| crystal | symmetry | case | functional | remark | result | lab value |
|---|---|---|---|---|---|---|
| BaTl2 | P63/mmc | - | DFT (PBEsol) | doubtful | DOS within ~0.2 eV of E_F 0.197 states/eV per atom | - |
| IrRu3 | Pmm2 | -1.5% biaxial strain in the (010) plane | DFT (PBEsol) | - | DOS within ~0.2 eV of E_F 0.782 states/eV per atom; ⟨v_F⟩ 6.031 10⁵ m/s; energy difference ΔE with respect to the unstrained lattice 15.70 meV per atom; mean biaxial stress (tension positive) -12.69 GPa | - |
| Mn6RuPtO2 | P4/mmm | - | DFT (PBE) | - | DOS within ~0.2 eV of E_F 0.716 states/eV per atom; degree of spin polarisation around E_F 22.45 %; maximum local spin moment 3.522 μ_B | - |
| TaNbNi2Al4 | Cm | - | RPBE | - | DOS within ~0.2 eV of E_F 0.792 states/eV per atom | - |
| Ni2Co2FeAl3 | I4mm | - | DFT (PBE) | - | DOS within ~0.2 eV of E_F 0.523 states/eV per atom; degree of spin polarisation around E_F -17.71 %; maximum local spin moment 2.771 μ_B | - |
| NbMoN2 | P63/mmc | - | DFT (PBEsol) | - | DOS within ~0.2 eV of E_F 0.311 states/eV per atom | - |
| SnCSi6 | R3m | +0.5% biaxial strain in the (0001) plane | GFN1-xTB (tight binding) | - | DOS within ~0.2 eV of E_F 0.260 states/eV per atom; energy difference ΔE with respect to the unstrained lattice 0.441 meV per atom; mean biaxial stress (tension positive) 0.763 GPa | - |
| TaWSe4 | P-6m2 | - | rev-vdW-DF2 | - | DOS within ~0.2 eV of E_F 0.425 states/eV per atom | - |
| rock-salt nickel oxide | - | - | optB88-vdW | doubtful | DOS within ~0.2 eV of E_F 0.929 states/eV per atom; ⟨v_F⟩ 4.164 10⁵ m/s; arithmetic mean of the Voigt and Reuss shear moduli 53.45 GPa; Young's modulus (Voigt–Reuss–Hill average) 148.0 GPa; elastic stiffness c11 307.5 GPa; elastic stiffness c12 167.8 GPa | shear modulus = 84 GPa (298 K, fully dense), Young's modulus = 231.9 GPa (single crystal, 298 K), C11 = 344.6 GPa (bunsenite, single crystal, 298 K), C12 = 125 GPa |
| Pb3Hg2Te5 | C2/m | +2.4% biaxial strain in the (100) plane | DFT (PBEsol) | - | DOS within ~0.2 eV of E_F 0.311 states/eV per atom; energy difference ΔE with respect to the unstrained lattice 5.754 meV per atom; mean biaxial stress (tension positive) 1.242 GPa | - |
| TaNb3CN2 | I4mm | at 6 GPa | AM05 | - | DOS within ~0.2 eV of E_F 0.443 states/eV per atom | - |
| B2 RuTi | - | - | DFT (PBE) | - | DOS within ~0.2 eV of E_F 0.273 states/eV per atom; arithmetic mean of the Voigt and Reuss shear moduli 109.3 GPa; Young's modulus (Voigt–Reuss–Hill average) 280.8 GPa; elastic stiffness c11 419.4 GPa; elastic stiffness c12 116.0 GPa; elastic stiffness c44 87.55 GPa | - |
| PbSiGe2 | P-4m2 | +1.2% uniaxial strain along [100] | DFT (r2SCAN) | doubtful | DOS within ~0.2 eV of E_F 0.054 states/eV per atom | - |
| ZnMn | Pm-3m | +2% biaxial strain in the (110) plane, other dimensions held | WC | - | DOS within ~0.2 eV of E_F 0.526 states/eV per atom; ⟨v_F⟩ 3.022 10⁵ m/s; degree of spin polarisation around E_F -8.90 %; maximum local spin moment 3.010 μ_B; energy difference ΔE with respect to the unstrained lattice 8.950 meV per atom; mean biaxial stress (tension positive) 5.527 GPa | unstrained Mn0.50Zn0.50 (alloy, β1, CsCl type, Pm-3m): ordered moment = 3.4 μB (for Mn, canted, total Mn moment, neutron diffraction) |
| Li2AuIn | F-43m | at 5 GPa | r2SCAN+SOC | - | DOS within ~0.2 eV of E_F 0.276 states/eV per atom; ⟨v_F⟩ 11.10 10⁵ m/s | - |
| SnPt2Se6 | P-3m1 | +3% biaxial strain in the (0001) plane | LDA (VWN) | - | DOS within ~0.2 eV of E_F 0.176 states/eV per atom | - |